DFT results

formula; space group; case; method; remark; highest phonon wavenumber at q = 0 (without LO–TO splitting) [cm⁻¹]; measured
Se4SnY2; C2/m, #12; -; LDA; without LO-TO splitting; 214; -
β-Ga2O3; C2/m; +2.4% biaxial strain in the (100) plane, other dimensions held; GGA-PBEsol; without LO-TO splitting; 689; unstrained Ga2O3 (beta, monoclinic, C2/m): highest zone-centre phonon 767.3 cm⁻¹ (293 K, polarized micro-Raman)
AlInO6W; P-31c, #163; (0001) plane strained biaxially by +1%; r²SCAN+D3(BJ)-ATM; without LO-TO splitting; 822; -
Ge3Si8Sn; P3m1, #156; -; GGA-PBEsol; without LO-TO splitting; 472; -
Ca3GeO; Imma, #74; -; MACE-MPA-0+D3(BJ) (machine-learned potential); without LO-TO splitting; 362; -
CdHg2Te4Zn; R3m, #160; -; r²SCAN; without LO-TO splitting; 178; -
BN; F-43m; -; r²SCAN+rVV10; without LO-TO splitting; 1047; highest zone-centre phonon 1056 cm⁻¹ (zinc blende (cubic), Raman scattering)
AsBa4ClSe2; P2/m, #10; -; GGA-PBEsol; without LO-TO splitting; 144; -
As2BrClSr4; P2/m, #10; under biaxial strain of +2% in the (100) plane, other dimensions fixed; GGA-PBEsol; without LO-TO splitting; 167; -
Au2Ge2La; I4/mmm, #139; -; MACE-MPA-0 (machine-learned potential); without LO-TO splitting; 234; -
AlAuScZn; F-43m, #216; -; PET-OMAD-S (machine-learned potential); without LO-TO splitting; 241; -
AlIn3P3Sb; R3m, #160; -; BEEF-vdW; without LO-TO splitting; 324; -
CsS4TlY2; P-6m2, #187; using the CsY2TlSe4 cell parameters; HSE; without LO-TO splitting; 283; -
O3PtSr; Cmcm, #63; -; GGA-PBEsol; without LO-TO splitting; 625; -
HgIn2Se4; P-42m; -; r²SCAN; without LO-TO splitting; 208; -
Ga3InP3Sb; R3m, #160; (0001) plane strained biaxially by +1%; SevenNet-0 (machine-learned potential); without LO-TO splitting; 343; -
τ-manganese aluminum; P4/mmm, #123; under biaxial strain of -2.4% in the (110) plane, other dimensions fixed; HSE; "doubtful; without LO-TO splitting"; 287; -
CaO3V; Cmcm, #63; -; PET-OMat-S (machine-learned potential); without LO-TO splitting; 900; -
Cd2Hg2MgSe5; R3m, #160; -; PET-OMat-S (machine-learned potential); without LO-TO splitting; 277; -
Ba3CaTe4; Cmmm; -2% biaxial strain in the (001) plane; GGA-PBEsol; without LO-TO splitting; 159; -
AlIrNb6; Pm-3, #200; -; HSE; without LO-TO splitting; 309; -
ordered InAs0.25Sb0.75; Pmm2, #25; (001) plane strained biaxially by -1%; r²SCAN; without LO-TO splitting; 205; -
GeMn2Se4; Cmmm, #65; using the Mn2SnSe4 cell parameters; MACE-MPA-0 (machine-learned potential); without LO-TO splitting; 211; -
NbW3; Immm, #71; -; r²SCAN; without LO-TO splitting; 264; -
LaCuSi; P63/mmc; -1.5% uniaxial strain along [11-20]; r²SCAN; without LO-TO splitting; 294; -
AuCaSi2; P6_3/mmc, #194; -; GGA-PBEsol; without LO-TO splitting; 278; -
L12 PtPd3; Pm-3m; -2% biaxial strain in the (001) plane; optB86b-vdW; without LO-TO splitting; 228; -
Mg2O3Zn; Cc, #9; (001) plane strained biaxially by +2.4%; GGA-PBEsol; without LO-TO splitting; 523; -
NiAs-type niobium monosulfide; P6_3/mmc, #194; (10-10) plane strained biaxially by +3%; vdW-DF3-opt1; without LO-TO splitting; 358; -
Re2S2Se4W; Cm, #8; -; PET-OMat-S+D3(BJ) (machine-learned potential); without LO-TO splitting; 406; -
ZrAgAu4; F-43m; -; MACE-MPA-0 (machine-learned potential); without LO-TO splitting; 233; -
F6IrNa; R-3, #148; [1-100] axis strained uniaxially by -1.5%; GGA-PBEsol; without LO-TO splitting; 659; -